Simulation summary

revPBE gives ScNb$_2$VB$_4$ (Pm) a calculated band gap of 0.00 eV.
AM05 gives GeSi$_4$ (R3m) a calculated band gap of 0.49 eV. Experimentally, Si0.8Ge0.2 (alloy, amorphous) has an optical gap of 1.62 eV (film, hydrogenated (a-Si1-xGex:H), glow discharge).
DFT (r2SCAN) predicts that LiCa$_3$MgB$_3$N$_6$ (R$\bar{3}$m) (+3.6% (0001) biaxial strain) has a calculated band gap of 2.48 eV.
HSE06@PBE predicts that In3Al3PAs5 (P3m1) (+3% biaxial strain in the (0001) plane, other dimensions held) has a calculated band gap of 1.09 eV.
DFT-PBE predicts that BaAl$_2$ZrO$_6$ (P4/mmm) has a calculated band gap of 1.73 eV.
DFT-PBE predicts that Hf$_3$ZrO$_8$ (Cmmm) has a calculated band gap of 3.44 eV.
DFT-PBE predicts that K2PtC2 (P-3m1) has a calculated band gap of 0.92 eV.
DFT-PBEsol gives InGa3Sb4 (Pm) a calculated band gap of 0.00 eV. Measurements on Ga0.75In0.25Sb (alloy, F-43m) find a band gap of 0.5 eV (polycrystal, 300 K, electrical and optical).
GW (G0W0@PBE) gives Ga$_2$AlAs$_3$ (Imm2) (uniaxial strain ε = +3% along [010]) a calculated band gap of 1.47 eV.
DFT (r2SCAN) gives NbWGeSi3 (Amm2) a calculated band gap of 0.00 eV.
HSE06@PBE predicts that YNbO$_4$ (I$\bar{4}$m2) has a calculated band gap of 3.83 eV. Experiment gives YNbO4 (monoclinic fergusonite, C2/c) a band gap of 4.56 eV (powder, 300 K, diffuse reflectance).
hybrid DFT (HSE06) gives HfGeO$_4$ (R$\bar{3}$m) (fixed HfZrO$_4$ cell) a calculated band gap of 2.02 eV.
DFT-PBEsol gives LaAl$_3$C$_3$ (P6$_3$/mmc) (6 GPa) a calculated band gap of 0.00 eV.
hybrid DFT (HSE06) gives Cd$_4$GeSiO$_8$ (I$\bar{4}$) (fixed Zn$_4$GeSiO$_8$ cell) a calculated band gap of 2.94 eV.
DFT-PBE gives Ag$_2$GeTe$_3$ (Cc) (remark: doubtful: so small a gap may close between the k-points) a calculated band gap of 0.03 eV. In experiments on Ag2GeTe3 (phase not stated), the band gap is 0.25 eV (existence of the compound disputed).
PBE+rVV10L gives InGaS2 (P-6m2) (+2% biaxial strain in the (0001) plane) a calculated band gap of 0.63 eV.
vdW-DF-cx gives Ni$_5$AuSn$_2$ (Amm2) a calculated band gap of 0.00 eV.
GW (G0W0@PBE) predicts that cubic AlP has a calculated band gap of 2.40 eV. In experiments on it, the band gap is 2.45 eV (zincblende, 298 K, indirect).
DFT-PBEsol predicts that NiS (Fm$\bar{3}$m) (+0.5% (001) biaxial strain) has a calculated band gap of 0.00 eV. Experimentally, unstrained NiS (hexagonal NiAs-type, low-temperature phase, P63/mmc) has a band gap of 0.15 eV (single crystal, optical reflectivity).
hybrid DFT (HSE06) gives SC16 AlAs a calculated band gap of 0.92 eV. In the lab, AlAs (zinc blende, F-43m) shows a band gap of 2.2 eV (300 K).
MS2 gives SrCu$_4$As$_2$ (R$\bar{3}$m) (-3% (0001) biaxial strain) a calculated band gap of 0.00 eV.
PBE0 gives SrBaZr$_2$O$_6$ (P4/mmm) a calculated band gap of 5.51 eV.
DFT (LDA) predicts that Co2PCl (R3m) (at 2 GPa) has a calculated band gap of 0.00 eV.
DFT-PBEsol predicts that TaNbSe$_8$ (P422) (+0.8% (001) biaxial strain) has a calculated band gap of 0.00 eV.